[HSE06] AuGaTe2 [I-42d, #122], substitutional Zn on the Ga site (ZnGa), 1-in-8 replacement: calculated widest gap near the Fermi level = 0.282 eV, calculated gap between filled and empty levels = 0.000 eV
[PBEsol] MoSi2-type Ti2Pd [I4/mmm], W substituting for Pd, 1 in 9 (remark: doubtful): substitution energy = 1.42 eV
[LDA] SrAuAg2(11-20) surface [R3m, #160], 9.3-Å-thick slab: density of states within about 0.2 eV of the Fermi level = 0.396 states/eV per atom
[BEEF-vdW] GdTaO4 [P2/c]: magnetic moment = 1.17 μB per atom; vs expt.: GdTaO4 (C2/c): saturation moment per atom 1.147 μB (powder, saturating magnetisation at 2 K and 9 T)
[r2SCAN] Ta2WMo(110) surface [P4/mmm, #123], 4.5-Å-thick slab: work function = 4.65 eV
[TM] Ba4InO [I41/a, #88]: density of states within about 0.4 eV of the Fermi level = 1.051 states/eV per atom
[r2SCANh] GeSe2 (germanium diselenide) [I-42d, #122]: calculated widest gap near the Fermi level = 2.563 eV, calculated gap between filled and empty levels = 2.563 eV; vs expt.: GeSe2 (amorphous): optical gap 2.25 eV
[bond-order (force field)] Cd3Se2Te [Imm2]: volume = 29.5 Å³ per atom
[PBEsol] Hf4BC3 [Pm-3m, #221], substitutional N on the B site (NB), 1-in-4 replacement: density of states within about 0.4 eV of the Fermi level = 0.215 states/eV per atom
[HSE06] HfSb2 [I4/mcm]: calculated band gap = 0.00 eV
[SG4] CsScGeBr6(11-20) surface [P312, #149], 14.0-Å-thick slab (remark: doubtful: it includes the strain energy of another functional's geometry): surface energy = 0.10 J/m²
[LDA] Ga7AlTe4Se4 [P3m1, #156]: calculated gap between filled and empty levels = 0.081 eV
[r2SCAN+SOC] AuInSb [F-43m, #216]: density of states within about 0.2 eV of the Fermi level = 0.513 states/eV per atom, mean Fermi velocity = 8.044 10⁵ m/s
[OFR2] TiCo4Cu [F-43m, #216], neutral Ti on the Cu site (TiCu), supercell size: 24 atoms (remark: doubtful): density of states within about 0.4 eV of the Fermi level = 1.109 states/eV per atom, spin polarisation near the Fermi level = -47.11 %, net spin moment of the cell = 16.9 μB, largest spin moment on one atom = 1.347 μB
[r2SCAN] CrCuAl [P4/nmm], (001) surface, 8.4 Å film: work function = 4.82 eV
[HSE06] Ru2Si [Pnma, #62]: density of states within about 0.4 eV of the Fermi level = 0.508 states/eV per atom
[r2SCAN+D3(BJ)] CaRu2O6(11-20) surface [P-31m, #162], 10.4-Å-thick slab: ionization energy = 5.38 eV
[rVV10] Pt4SSe7 [P3m1, #156]: density of states within about 0.4 eV of the Fermi level = 0.272 states/eV per atom
[BEEF-vdW] Ba2Ag2Cu2SeS3 [Cm, #8]: volume = 23.6 Å³ per atom
[r2SCAN] Rh2NiAl3 [P4/mmm, #123]: density of states within about 0.4 eV of the Fermi level = 0.357 states/eV per atom
[r2SCAN+D3(BJ)] Hf3VS8 [P2/m]: lattice constant a = 6.153 Å, lattice constant b = 3.556 Å, lattice constant c = 11.62 Å
[r2SCAN+rVV10] Ni2SnAs(001) surface [Pmmn, #59], 13.0-Å-thick slab: work function = 4.58 eV
[PBEsol] InGaAlP3(110) surface [Cmc21, #36], 3.9-Å-thick slab: calculated band gap = 2.20 eV
[PBEsol+DMFT] Ni4Cu5(110) surface [I4/mmm, #139], 10.5-Å-thick slab: largest lasting moment of a d shell in the paramagnet = 0.687 μB, largest instantaneous moment of a d shell = 1.018 μB, mass enhancement of the quasiparticles = 4.289
[r2SCAN+D3(BJ)] InSbSe3 [Cmc21, #36], sheet, 1 ML: ionization energy = 5.35 eV
[PBEsol+DMFT] BaCaMnTe3 [Cmcm, #63], substitutional As on the Te site (AsTe) (6-fold site), 1-in-18 replacement (remark: not the ground state): largest lasting moment of a d shell in the paramagnet = 4.771 μB, largest instantaneous moment of a d shell = 4.796 μB
[LDA (VWN)] 2H-NbS2 [P63/mmc], P substituting for S, 25% P: density of states within about 0.4 eV of the Fermi level = 0.499 states/eV per atom
[HSE06] YCuMnTe3 [Cmcm]: magnetic moment = 0.83 μB per atom
[LDA] HgCr2O4 (mercury chromite) [I41/amd, #141], neutral H interstitial (H_i), supercell size: 28 atoms (remark: doubtful): net spin moment of the cell = 0.345 μB, largest spin moment on one atom = 3.005 μB
[PBEsol] CuSbTe [Pnma, #62], substitutional Fe on the Cu site (FeCu), 1-in-8 replacement (remark: doubtful: the moment doesn't fit the electron count, so bands are partly filled on this k-mesh): net spin moment of the cell = 2.67 μB, largest spin moment on one atom = 2.335 μB
[HSE06] Sr3MgIn2, (110) film, ~9 Å thick: work function = 3.11 eV
[r2SCAN] AsP, substitutional Ge on the As site (GeAs) in a sheet, x_Ge = 6.25%: height between the outermost atoms = 1.578 Å, mean distance from the doped site to its 3 nearest neighbours = 2.377 Å, change in area per atom = 0.820 %